According to hybrid DFT (HSE06), neutral Se on the Ga site in Ga₂Se₃ (space group I4₁md) (40-atom supercell, Ga-rich conditions) has an E_f of 4.81 eV.
At the GAM level, Ti₂Al₂Hf₂C₅ (space group R3̄m) shows a density of electronic states g(E) within roughly 0.4 eV on either side of the Fermi level of 0.251 states/eV per atom.
According to DFT (r2SCAN), the (010) surface of Sc₂ZrNiAu₂Al₃ (space group Amm2) (film thickness 18.7 Å) has a theoretical electronic band gap of 0.00 eV.
According to DFT (LDA), neutral Al on the Pt site in Ca₂PtAl₃ (space group P6₃/mmc) (relative to the pure elements, supercell of 36 atoms) (remark: doubtful: it includes the strain energy of another functional's geometry) has an E_f of 2.07 eV.
At the r2SCAN+rVV10 level, the (11-20) surface of Ca2AsI (space group R-3m) (6.5 Å film) shows an E_vac − E_CBM of 2.67 eV.
At the DFT-PBEsol level, a (100) film of KCuO2 (about 9 Å thick) shows a valence band maximum below the vacuum level of 3.65 eV.
At the BEEF-vdW level, CsPbIBr₂ (space group Cmc2₁) shows an average electron effective mass of 0.55 m_e.
At the DFT (LDA) level, ZrSn₂Se₆ (space group P3̄1m) shows a density of electronic states g(E) within roughly 0.2 eV on either side of the Fermi level of 0.224 states/eV per atom.
At the hybrid DFT (HSE06) level, the (100) surface of SrZnO₂ (space group Pnma) (film thickness 5.8 Å) (remark: doubtful: the cells may differ in a second way, such as a distortion that only some of them made, so their differences needn't come from the stated change) shows a theoretical lowest direct bandgap of 2.982 eV. Experimentally, SrZnO2 (Pnma) has a band gap of 3.95 eV (nanostructure, optical absorption edge).
At the DFT-PBEsol level, SrPo (space group Fm-3m) shows a low-frequency dielectric constant of 12.6.
At the PET-OMat-S (machine-learned potential) level, P-site Ge (site 2 of 2) in Al₃PSb₂ (space group P3m1) (1 out of 8) shows a substitution energy E_sub of 1.15 eV.
According to r2SCAN+D3(BJ)-ATM, a neutral F vacancy in RbLiSnF6 (space group P312) (27-atom cell, from the pure elements) has an E_f of 5.00 eV.
At the DFT (r2SCAN) level, MoAu₂ (space group Cmcm) shows a density of electronic states g(E) within roughly 0.4 eV on either side of the Fermi level of 0.780 states/eV per atom.
At the r2SCAN+SOC level, the (010) surface of Ba2Au2Sn (space group Immm) (9.6 Å film) shows a work function Φ of 3.30 eV.
At the PET-MAD-S 1.6 (machine-learned potential) level, the (112̄0) surface of TiTa₂Ru₄Al (space group R3̄m) (film thickness 6.5 Å) shows a surface energy γ of 2.62 J m-2.
At the hybrid DFT (HSE06) level, neutral Se on the Sb site (6-fold site) in a sheet of BiSb₂GaSe₆ (relative to the pure elements, supercell of 20 atoms) (remark: doubtful: it includes the strain energy of another functional's geometry) shows an E_f of 1.34 eV.